Within PET-OMAD-S (machine-learned potential), HfSiC2 (P3m1) is found to have a ΔH_f of -0.03 eV atom⁻¹.
Ge2Bi2SeSTe3 (Cm) was studied in DFT (LDA) (remark: doubtful: it includes the strain energy of another functional's geometry), where its ΔH_f equals -0.15 eV atom⁻¹.
Ti2CrN3 (I4/mmm, #139) was studied in PET-OMat-S (machine-learned potential), where its ΔH_f equals -1.34 eV atom⁻¹.
Sr3P4 (Fdd2) was studied in DFT-PBEsol, where its ΔH_f equals -1.00 eV atom⁻¹.
CsTiI2Cl (P4/mmm, #123) was studied in SevenNet-l3i5 (machine-learned potential), where its ΔH_f equals -1.25 eV atom⁻¹.
Within PBE+D3, Li2AgCd (F-43m, #216) (remark: doubtful: it includes the strain energy of another functional's geometry) is found to have a ΔH_f of -0.27 eV atom⁻¹.
Within DFT-PBEsol, ScInAlN3 (Cm, #8) is found to have a ΔH_f of -0.97 eV atom⁻¹.
WPt3 (I4/mmm) was studied in MACE-MPA-0 (machine-learned potential), where its ΔH_f equals -0.24 eV atom⁻¹.
PbGeSi6C6Sn2 (Pm, #6) was studied in PET-OMAD-S (machine-learned potential), where its ΔH_f equals 0.27 eV atom⁻¹.
Within DFT (r2SCAN), GdSc2InO6 (P-3m1, #164) (remark: doubtful: it includes the strain energy of another functional's geometry) is found to have a ΔH_f of -3.16 eV atom⁻¹.
Within PET-OMAD-S (machine-learned potential), rock-salt SnSe is found to have a ΔH_f of -0.45 eV atom⁻¹. In the lab, SnSe (Pnma) shows a formation enthalpy of -83.27 kJ/mol, or -0.4315 eV/atom (298 K, Knudsen effusion mass spectrometry).
Within r²SCAN+D3(BJ), Sn2S3Se (Cm) is found to have a ΔH_f of -0.54 eV atom⁻¹.
BaSrBiNbO6 (I-4, #82) was studied in SevenNet-0+D3(BJ) (machine-learned potential), where its ΔH_f equals -2.53 eV atom⁻¹.
SrLa2O4 (Cmcm) was studied in DFT-PBEsol (remark: doubtful: it includes the strain energy of another functional's geometry), where its ΔH_f equals -3.21 eV atom⁻¹.
FePtPdNi (Pmmm, #47) was studied in DFT-PBEsol, where its ΔH_f equals -0.13 eV atom⁻¹.
PtSSe (P2_1/m, #11) was studied in PET-MAD-S 1.6 (machine-learned potential) (remark: doubtful: it includes the strain energy of another functional's geometry), where its ΔH_f equals -0.47 eV atom⁻¹.